{"compound": "MnPdCoNi5", "space_group": "Pmm2", "method": "DFT-PBEsol", "volume [Å³/atom]": 11}
{"compound": "ordered Sn0.5Si0.5O2", "space_group": "No. 22", "system": "-3% biaxial strain in the (001) plane", "method": "HSE06@PBE", "calculated band gap [eV]": 4.1}
{"compound": "Pb2CGe", "space_group": "No. 115", "method": "DFT-PBE", "remark": "without LO-TO splitting", "highest zone-center phonon frequency [cm-1]": 404}
{"compound": "Nb2O5", "space_group": "No. 55", "system": "+0.5% uniaxial strain along [010]", "method": "DFT-PBEsol", "volume [Å³/atom]": 17, "observed": "unstrained Nb2O5 (C2/c): volume 11.91 Å³/atom (diffraction)"}
{"compound": "GaSb", "space_group": "I-4m2", "method": "DFT-PBE", "bulk modulus [GPa]": 50, "observed": "GaSb (F-43m): bulk modulus 57.4 GPa (single crystal, 302 K, from single-crystal elastic constants)"}
{"compound": "CuLaPCl", "space_group": "No. 160", "method": "revPBE", "mean electron effective mass [m_e]": 1.07}
{"compound": "MgNa4Te2Cl2", "space_group": "No. 139", "system": "-0.75% uniaxial strain along [110]", "method": "hybrid DFT (HSE06)", "remark": "doubtful: the step to a band edge, which was taken from another method's bands, may not hold here", "calculated band gap [eV]": 1.4}
{"compound": "TiSTe", "space_group": "No. 187", "method": "optB86b-vdW", "density of states within about 0.2 eV of the Fermi level [states/eV per atom]": 0.740, "spin polarisation near the Fermi level [%]": 25.74, "largest spin moment on one atom [μB]": 0.171}